DFT results

Measurements on Co (hcp, P63/mmc) find a work function of 5.1 eV ((0001) face, 300 K, photoemission). We ran PBEsol on the (0001) surface of dhcp cobalt (4.0-Å-thick slab) and found that its electron work function is 5.17 eV.
As measured, bulk GaAs (cubic, F-43m) has a band gap of 1.35 eV. We ran HSE03 on the (0 0 1) surface of SC16 gallium arsenide (10.6-Å-thick slab) and found that its theoretical minimum vertical band gap is 1.059 eV.
When KNaTeO3 (space group #143) is calculated with PBEsol, the V/N is 17.3 Å3/atom.
When the (0 1 0) surface of Li2Ga (space group #63) (4.7-Å-thick slab) is calculated with PBEsol, the mean nearest-neighbour (NN) spacing is 2.647 Å, the distance between the top and bottom atomic planes of the slab is 3.725 Å and the shortest interatomic distance is 2.561 Å.
When Ru3Ni2Si10 (space group #71) is calculated with PBE, the enthalpy of formation is -0.33 eV per atom.
We ran optB88-vdW on Bi_Se in β-gallium selenide (6.25% Bi doping, -0.8% biaxial strain in the (0001) plane) (remark: doubtful: the moment doesn't fit the electron count, so bands are partly filled on this k-mesh) and found that its net μ_spin per cell is 0.555 μB and its maximum spin magnetic moment on a single atom is 0.245 μB.
When MgScGaO4 (space group #160) is calculated with PBEsol, the θD^el is 592.1 K.
We ran LDA on v_Zr^{0} in ZrMo2 (space group #141) (24-atom supercell at -0.8% (001) epitaxial strain) and found that its electronic density of states near the Fermi level (within about 0.4 eV) is 0.856 states/eV per atom.
When the (11-20) surface of Sn2GeSeTe2 (space group #156) (6.4-Å-thick slab) is calculated with WC (remark: doubtful: it includes the strain energy of another functional's geometry), the surface formation energy is 0.48 J m⁻².
When MoRu2Al (space group #225) is calculated with r2SCAN, the electronic density of states near the Fermi level (within about 0.4 eV) is 0.743 states/eV per atom.
When As substituting for Te in antifluorite Li2Te (space group Fm-3m) (25% As) is calculated with PBEsol (remark: doubtful: the moment doesn't fit the electron count, so bands are partly filled on this k-mesh), the theoretical largest eigenvalue gap in the neighborhood of the Fermi level is 1.909 eV and the theoretical highest occupied to lowest unoccupied eigenvalue gap is 0.000 eV.
We ran r2SCAN on the (001) surface of Hf2Au (space group I4/mmm) (17.3 Å film) and found that its electronic density of states near the Fermi level (within about 0.2 eV) is 1.003 states/eV per atom.
When a neutral Cu vacancy in SrCu2Ge2 (space group I4/mmm) (25-atom cell, from the pure elements) is calculated with PBEsol, the formation enthalpy is 0.95 eV.
We ran PBE+D3(BJ) on a sheet of 1T-SnSe2 (space group P-3m1) (2 layers) and found that its E_vac − E_VBM is 5.93 eV.
We ran PBEsol on v_P^{0} in In4PAs2Sb (space group #160) (32-atom supercell) and found that its average displacement of first-nearest-neighbor atoms away from the defect site is -0.244 Å and its largest displacement magnitude among host-lattice atoms is 0.828 Å.
We ran PBEsol+D3(BJ) on the (0 1 0) surface of Sn2SiGe3 (space group #8) (film thickness: 4.2 Å, termination: H) and found that its E_vac − E_VBM is 4.89 eV.
When InGaO3 (space group R3c) is calculated with PBE, the ρ is 6.705 g/cm^3, the mean nearest-neighbour (NN) spacing is 2.001 Å, the lattice constant a is 5.330 Å, the c-axis length is 14.04 Å, the mean bond length at the In site for 6-fold coordination is 2.206 Å and the mean bond length at the Ga site for 6-fold coordination is 2.057 Å.
We ran MACE-MPA-0 (machine-learned potential) on Li_Mg in MgCu4Sn (space group #216) (1 out of 4) and found that its substitution energy E_sub is -0.06 eV.
When the (11-20) surface of Pb2SSe (space group #166) (8.6-Å-thick slab) is calculated with PBE, the mean nearest-neighbour (NN) spacing is 2.792 Å, the distance between the top and bottom atomic planes of the slab is 6.502 Å and the shortest interatomic distance is 2.752 Å.
When the (1 1 0) surface of PdAsSe (space group #198) (12.9-Å-thick slab) is calculated with WC, the electronic density of states near the Fermi level (within about 0.2 eV) is 0.409 states/eV per atom.
As measured, bulk Bi2Se2Te (alloy, R-3m) has a band gap of 0.25 eV (ARPES at 10-80 K). We ran HSE06@PBE on a sheet of tetradymite-type Bi2Se2Te (3-layer slab) and found that its theoretical minimum vertical band gap is 1.069 eV.
We ran PBE on a sheet of WMoTe4 (space group C2/m) (1 layer) (remark: doubtful: it includes the strain energy of another functional's geometry) and found that its enthalpy of formation is -0.08 eV per atom.
We ran PBEsol on the (0 0 1) surface of C11b tungsten disilicide (3.9-Å-thick slab) and found that its electronic density of states near the Fermi level (within about 0.2 eV) is 1.125 states/eV per atom.
We ran SCAN on the (0001) surface of layered hexagonal AlN (space group P63/mmc) (18.8 Å film) (remark: doubtful: it includes the strain energy of another functional's geometry) and found that its surface formation energy is 1.00 J m⁻².
We ran r2SCAN+D3(BJ)-ATM+SOC on InGaSeTe (space group Cm) and found that its hole effective mass mh* harmonically averaged over directions is 0.208 mₑ.
We ran PBE on the (11-20) surface of Y2OTe2 (space group #187) (4.0-Å-thick slab) and found that its EA is 3.49 eV.
We ran r2SCAN on SnGeSiN4 (space group #11) and found that its lattice constant a is 8.094 Å, its b-axis lattice constant is 3.120 Å and its c-axis length is 8.196 Å.
When the (1 0 0) surface of TaW (space group #10) (3.8-Å-thick slab) is calculated with PBE, the surface formation energy is 3.08 J m⁻².
We ran r2SCAN+rVV10 on Mo_Nb (site 2 of 4) in Nb2AsP (space group #1) (1 out of 12) and found that its theoretical highest occupied to lowest unoccupied eigenvalue gap is 0.000 eV.
We ran PBEsol on Mo_Ta^{0} (next to 2 Mo and 6 Ta) in TaMo (space group #166) (32-atom supercell) and found that its electronic density of states near the Fermi level (within about 0.4 eV) is 0.691 states/eV per atom.
When the (0001) surface of SnGe (space group #166) (film thickness: 7.1 Å, termination: H) is calculated with PBE, the E_vac − E_VBM is 4.64 eV.
We ran PBE on a neutral H interstitial in CaCuF4 (space group I4/mcm) (24-atom cell) and found that its largest displacement magnitude among host-lattice atoms is 1.029 Å.